GLLB-SC predicts that Mg2TiGeO6 in R3 ((0001)-plane biaxial strain: -1%) has a theoretical lowest direct bandgap of 5.926 eV. PBEsol gives AuCu5Sn6 in C2/m a minimum distance from Au to its nearest neighbors of 2.549 angstrom and a longest Au bond length in the first coordination shell of 2.807 angstrom. revTPSS predicts that AlTaO4 in Cmc21 (remark: doubtful: it includes the strain energy of another functional's geometry) has an E_form of -2.67 eV atom⁻¹. PBE gives ScNbVMo in Pm (+0.75% axial strain in the [100] direction) an a of 2.848 angstrom, a cell length b of 4.443 angstrom, a lattice constant c of 5.501 angstrom, a density of 6.912 g/cc, a mean distance to the closest neighbouring atom of 2.707 angstrom and a minimum distance from Sc to its nearest neighbors of 2.787 angstrom. PBEsol predicts that Ca2SbNbTe6 in P-3m1 has a theoretical band gap of 0.00 eV. SevenNet-0 (machine-learned potential) gives β-MnB ((001)-plane biaxial strain: +4.5%) a volume per atom of 8.7 Å3/atom. As measured, unstrained MnB (Pnma) has a volume of 8.58 Å³/atom (diffraction). PBEsol predicts that In2Ga3AlN6 in Cm has a theoretical band gap of 0.61 eV. PBEsol predicts that a sheet of ZnSiSe3 has an E_form of -0.29 eV atom⁻¹. PBE+U predicts that EuOs4Pb12 in Im-3 has an E_form of 0.46 eV atom⁻¹. r²SCAN+rVV10 gives Sc2Ge2Se2S3 in P3m1 ((0001)-plane biaxial strain: -0.5%) a theoretical lowest direct bandgap of 1.030 eV. HSEsol predicts that a sheet of AlBr3 has a theoretical band gap of 5.25 eV. mBJ gives Pb2TiSnO6 in P4/mmm a theoretical lowest direct bandgap of 2.441 eV. r²SCAN predicts that Ni3Pd3Sn2 in Pm has an E_form of -0.25 eV atom⁻¹. LDA predicts that InBi in P63/mmc (remark: doubtful) has a density of states within about 0.2 eV of the Fermi energy of 0.536 states/eV per atom. MACE-MPA-0 (machine-learned potential) gives GaAl4As4P in R3m (remark: without LO-TO splitting) a highest Γ-point phonon frequency of 409 cm-1. PBEsol predicts that L21 Ru2HfSn has a bulk modulus of 222 GPa.